hybrid DFT (HSE06) predicts that the (010) surface plane of Zn<sub>2</sub>MgS<sub>3</sub> in Imm2 (film 17.4 angstroms in thickness) has a calculated electronic band gap of 3.75 eV.
DFT-PBEsol gives In<sub>3</sub>ScS<sub>6</sub> in P2<sub>1</sub>/m a calculated electronic band gap of 1.19 eV.
DFT-PBEsol predicts that the (11-20) surface plane of SnSc<sub>2</sub>N in R-3m (film 8.2 angstroms in thickness) has a calculated electronic band gap of 0.00 eV.
hybrid DFT (HSE06) gives the (10-10) surface plane of In<sub>2</sub>La<sub>6</sub>Sb in P-62m (film 15.1 angstroms in thickness) a calculated electronic band gap of 0.00 eV.
hybrid DFT (HSE06) predicts that the (100) surface plane of GaAg<sub>3</sub>Sr in I4mm (film 4.7 angstroms in thickness) has a calculated electronic band gap of 0.00 eV.
hybrid DFT (HSE06) predicts that ordered Cd<sub>0.25</sub>Mg<sub>0.125</sub>Hg<sub>0.375</sub>Zn<sub>0.25</sub>S in C2 has a calculated electronic band gap of 1.81 eV.
optPBE-vdW predicts that the (100) surface of Pu2Ni2Sn in P4/mbm (3.5 Å film) (remark: not the ground state) has a calculated electronic band gap of 0.00 eV.
HISS predicts that the (10-11) surface plane of Ag<sub>8</sub>LaTe<sub>6</sub> in R-3 (film 12.6 angstroms in thickness) has a calculated electronic band gap of 0.00 eV.
mTASK gives Ag<sub>3</sub>SbS<sub>2</sub>Se<sub>2</sub> in P1 a calculated electronic band gap of 0.73 eV.
HSE12 gives Sc2Ni3Si in P63/mmc a calculated electronic band gap of 0.00 eV.
HSE06+D3 gives an atomically thin sheet of zirconium(IV) selenide in P-6m2 (5-layer stack) a calculated electronic band gap of 0.59 eV. Measurements on ZrSe2 (P-3m1) find a band gap of 1.1 eV (film, doped, 1 layer, 300 K, ARPES).
HSE12s+SOC predicts that HgLiRbF<sub>6</sub> in P312 (remark: doubtful) has a calculated electronic band gap of 0.70 eV.
hybrid DFT (HSE06) gives the (010) surface plane of Ta<sub>4</sub>CN in C2/m (film 4.6 angstroms in thickness) a calculated electronic band gap of 0.00 eV.
DFT (LDA) predicts that the (010) surface plane of double perovskite strontium yttrium tantalate (film 8.8 angstroms in thickness) has a calculated electronic band gap of 3.41 eV. Measurements on bulk Sr2YTaO6 (P21/c) find an optical gap of 4.7 eV (at room temperature, from the onset of optical absorption).
HSE12 gives SnMnTl<sub>2</sub>Cl<sub>6</sub> in R-3 (remark: not the ground state) a calculated electronic band gap of 3.32 eV.
hybrid DFT (HSE06) gives the (11-20) surface of SrAuAg in P-6m2 (11.8 Å film) a calculated electronic band gap of 0.00 eV.
HSE12s gives VNbB<sub>2</sub> in I4<sub>1</sub>md a calculated electronic band gap of 0.00 eV.
LDA (VWN) gives RhNdSi<sub>3</sub> in I4mm a calculated electronic band gap of 0.00 eV.
DFT-PBEsol predicts that Au<sub>4</sub>LaBa in I-4m2 has a calculated electronic band gap of 0.00 eV.
rev-vdW-DF2 predicts that an atomically thin sheet of CdI2-type hafnium disulphide (2-layer stack) has a calculated electronic band gap of 1.13 eV. Experiment gives bulk HfS2 (1T octahedral layered, P-3m1) a band gap of 1.96 eV.
hybrid DFT (HSE06) gives the (001) surface plane of InAg<sub>5</sub>Au<sub>6</sub> in Immm (film 12.2 angstroms in thickness) a calculated electronic band gap of 0.00 eV.
hybrid DFT (HSE06) predicts that VSrO<sub>3</sub> in R-3m has a calculated electronic band gap of 0.00 eV.
DFT (r2SCAN) gives the (010) surface of Mg2Pd3Zn4 in C2/m (3.9 Å film) a calculated electronic band gap of 0.00 eV.
hybrid DFT (HSE06) predicts that B<sub>4</sub>PAsSb<sub>2</sub> in R3m has a calculated electronic band gap of 1.09 eV.
hybrid DFT (HSE06) gives a thin film exposing the (100) face of In<sub>2</sub>Pd<sub>7</sub>Ba<sub>3</sub> (thickness ≈ 14 Å, indices referred to the ordered cell) a calculated electronic band gap of 0.00 eV.
hybrid DFT (HSE06) predicts that the (001) surface plane of Al<sub>2</sub>PdLa<sub>2</sub> in C2/m (film 9.2 angstroms in thickness) has a calculated electronic band gap of 0.00 eV.
HISS gives beta-osmium tetraphosphide in P-1 a calculated electronic band gap of 2.39 eV. Measurements on it find a band gap of 0.6 eV (h, triclinic, powder, 450 to 500 K, thermal gap, twice the resistivity activation energy, resistivity vs temperature).
DFT-PBEsol gives the (100) surface plane of ordered CdSn<sub>0.5</sub>Si<sub>0.5</sub>P<sub>2</sub> in I-4 (film 11.5 angstroms in thickness) a calculated electronic band gap of 0.87 eV.
hybrid DFT (HSE06) gives Ga<sub>6</sub>PAs<sub>2</sub>Sb<sub>3</sub> in Cm a calculated electronic band gap of 0.72 eV.
hybrid DFT (HSE06) predicts that the (11-20) surface plane of SnPb<sub>4</sub>S<sub>5</sub> in R-3m (film 8.3 angstroms in thickness) has a calculated electronic band gap of 1.60 eV. Experiment gives bulk Pb0.8Sn0.2S (alloy, Pnma) a band gap of 1.22 eV (295 K, diffuse reflectance).
r²SCAN+D3(BJ) predicts that a sheet of Hf3VS2Se6 in Cm (2 layers) has a calculated electronic band gap of 0.00 eV.
DFT (r2SCAN) gives CoAg2Cu3 in P-3m1 a calculated electronic band gap of 0.00 eV.